Computed values

Compound & Symmetry & System & Functional & Result & measured \\
\hline
SnSi$_{5}$ & P3m1 & biaxially strained by +1.2% in the (0001) plane & TPSS & strain energy 3.617 meV per atom; mean in-plane stress (negative in compression) 2.153 GPa & - \\
AgBiAsI & R3m & - & DFT (LDA) & E$_{f}$ -0.2 eV atom⁻¹ & - \\
NiSi$_{3}$P$_{4}$ & I$\bar{4}$2m & under 4 GPa & DFT-PBE & cell parameter a 5.144 Å; c-axis length 10.32 Å; density ρ 3.247 g/cm³; mean nearest-neighbor separation 2.188 Å; minimum distance from Ni to its nearest neighbors 2.145 Å; longest Ni–X distance (X = first-shell neighbor) 2.145 Å & NiSi3P4 (I-42m) at ambient pressure: a = 5.16, c = 10.35 Å (diffraction) \\
LaLuO$_{3}$ & P3m1 & - & SCAN & m$_{e}$* 1.10 m_0 & - \\
WSnS$_{4}$ & P$\bar{6}$m2 & biaxially strained by -1.2% in the (0001) plane & PBE+D3(BJ) & strain energy 4.618 meV per atom; mean in-plane stress (negative in compression) -3.119 GPa & - \\
SbTe & Fm$\bar{3}$m & - & PET-OMAD-S (machine-learned potential) & volume 30 Å³/atom & - \\
HfPtSe2Te2 & P2/m & at 6 GPa & DFT-r2SCAN & cell parameter a 6.219 Å; unit-cell edge length b 3.783 Å; c-axis length 5.908 Å; density ρ 9.403 g/cm³; mean nearest-neighbor separation 2.618 Å; minimum distance from Pt to its nearest neighbors 2.521 Å & - \\
HfSi$_{2}$CGe$_{2}$ & P3m1 & - & DFT-PBE & volume 17 Å³/atom & - \\